Calculated properties

Q: What does PET-OMat-S (machine-learned potential) give for Nb at the Sn position in AgInSnTe4 in I-4 (on 1 of 5 sublattice sites)?
A: The substitution energy E_sub is 0.41 eV.

Task: estimate the r2SCAN result for HfZrCS (11-20) in R3m (thickness t = 10.1 Å).
Answer: surface energy per unit area 2.43 J m-2

Task: estimate the PBEsol result for Hf6C3N2O (100) in C2/m (thickness t = 13.7 Å).
Answer: surface energy per unit area 2.11 J m-2

Q: What does MACE-MPA-0 (machine-learned potential) give for Au at the Ir position in Mg3Ir2Cu in C2/m (on 1 of 8 sublattice sites)?
A: The substitution energy E_sub is -0.59 eV.

Q: What does r2SCAN give for Zn at the Ga position in CaGaAlS4 in C2/c (on 1 of 6 sublattice sites)?
A: The substitution energy E_sub is 1.21 eV.

Q: What does HSE06+D3(BJ) give for TaWS2Te2 in P-6m2?
A: The DOS near EF (about ±0.4 eV) is 0.533 states/eV per atom.

Task: estimate the revTPSS result for ZrTi3C3N in R3m.
Answer: DOS near EF (about ±0.4 eV) 0.201 states/eV per atom

Task: estimate the HSE06 result for Cu at the Si position in Ni6SiSb in P4/mmm (on 1 of 4 sublattice sites).
Answer: DOS near EF (about ±0.4 eV) 0.398 states/eV per atom

Q: What does HSE06 give for MgScHf (100) in P4/nmm (thickness t = 6.3 Å)?
A: The calculated electronic band gap is 0.00 eV.

Task: estimate the LDA+U result for a sheet of PuBr3 in Cmcm (2 layers thick).
Answer: magnetic moment per atom 1.25 Bohr magnetons per atom

Task: estimate the WC result for Zn substituting for Ag (next to 6 Ag and 6 Al) in NiAg2Al5 in R3m (1 in 8) (remark: doubtful: it includes the strain energy of another functional's geometry).
Answer: substitution energy E_sub 0.09 eV

Task: estimate the SevenNet-0 (machine-learned potential) result for Rh6CuNiAl4 in I4/mmm.
Answer: ΔEf -0.71 eV per atom

Task: estimate the HSE06 result for the (110) surface of LaPt in Fm-3m (12.6 Å film).
Answer: work function 3.13 eV

Q: What does rVV10 give for neutral antisite S on the In sublattice (site 2 of 2) in In2Ga2S3Se in R3m (relative to the pure elements, supercell of 32 atoms)?
A: The defect formation energy is 2.33 eV.

Task: estimate the PBEsol result for a (10-10) film of CaAuSb (about 8 Å thick).
Answer: cell parameter a 4.649 Å, unit cell dimension b 7.611 Å, mean nearest-neighbour (NN) spacing 2.794 Å and thickness between the outermost atoms 6.851 Å

Q: What does HSE12s give for Mn5O8 in R-3m?
A: The max. atomic spin moment ms is 4.285 μB.
As measured, Mn5O8 (C2/m) has an ordered moment of 2.4 μB (for Mn, 9 K, neutron powder diffraction).